Simulation summary

Task: estimate the GLLB-SC result for ScYSe3 in P21/m.
Answer: mean electron effective mass 0.92 electron masses

Q: What does r2SCAN give for Ba1 Bi1 O6 Sr1 Ta1 in R3?
A: The volume is 15.4 Å³ per atom.

Task: estimate the BEEF-vdW result for Mg1 S1 Se1 Zn1 in Cc.
Answer: energy of mixing from MgZnSe2 and MgZnS2 in the I-42d structure 5.493 meV/atom

Q: What does SevenNet-l3i5 (machine-learned potential) give for Al2 Ga1 N2 P1 in P3m1?
A: The bulk modulus is 107 GPa.

Q: What does PBEsol give for Ag1 Au4 Sb3 Sr2 in P4̄m2?
A: The density of states within about 0.2 eV of the Fermi level is 0.321 states/eV per atom.

Task: estimate the PBEsol+D3(BJ) result for ordered CuBr₀.₅I₀.₅ in P4₂cm.
Answer: mean electron effective mass 0.39 electron masses

Q: What does HISS give for orthorhombic tridymite (SiO₂) in C222₁ (-2% biaxial strain in the (100) plane)?
A: The theoretical smallest direct gap is 8.557 eV.
Experimentally, unstrained SiO2 (P42/mnm) has an optical gap of 8.75 eV (single crystal, 290 K, optical absorption threshold).

Task: estimate the HSE06 result for B1 AlN (+2.4% biaxial strain in the (001) plane, other dimensions held).
Answer: theoretical smallest direct gap 6.491 eV
Experiment gives AlN (F-43m) a smallest direct gap of 5.93 eV (film, spectroscopic ellipsometry).

Task: estimate the PBEsol result for Cd1 Pb2 S2 Se1 in P3̄m1 (remark: doubtful).
Answer: mean electronic relative permittivity 15.71 and long-wavelength refractive index (mean over directions) 3.964

Q: What does MACE-MPA-0 (machine-learned potential) give for TiRhZn in P-3m1?
A: The elastic constant C44 is 28.97 GPa, the Poisson's ratio (Hill average) is 0.385, the longitudinal speed of sound in a polycrystal is 5.025 km/s, the transverse speed of sound in a polycrystal is 2.175 km/s and the elastic Debye temperature is 298.6 K.

Task: estimate the AM05 result for Al1 In1 P1 Sb1 in Pmm2 (at 2 GPa).
Answer: volume 26.6 Å³ per atom

Task: estimate the PBEsol result for Ca3SnSe4 in P4/mmm (at 1 GPa).
Answer: volume 25.2 Å³ per atom

Task: estimate the HSE06 result for La1 Ni1 Sb2 in P4/nmm (+0.5% biaxial strain in the (110) plane).
Answer: theoretical band gap 0.00 eV

Task: estimate the LDA result for NaTi2BiO6 in R3.
Answer: formation energy -2.69 eV per atom

Task: estimate the HSE06 result for Hf1 N3 Ti1 V1 in P3m1.
Answer: elastic constant C33 499.6 GPa, elastic constant C44 205.3 GPa, Poisson's ratio (Hill average) 0.247, longitudinal speed of sound in a polycrystal 7.431 km/s, transverse speed of sound in a polycrystal 4.307 km/s and elastic Debye temperature 664.0 K

Task: estimate the LDA result for Hg3 S1 Se1 Te1 in P2₁.
Answer: formation energy -0.18 eV per atom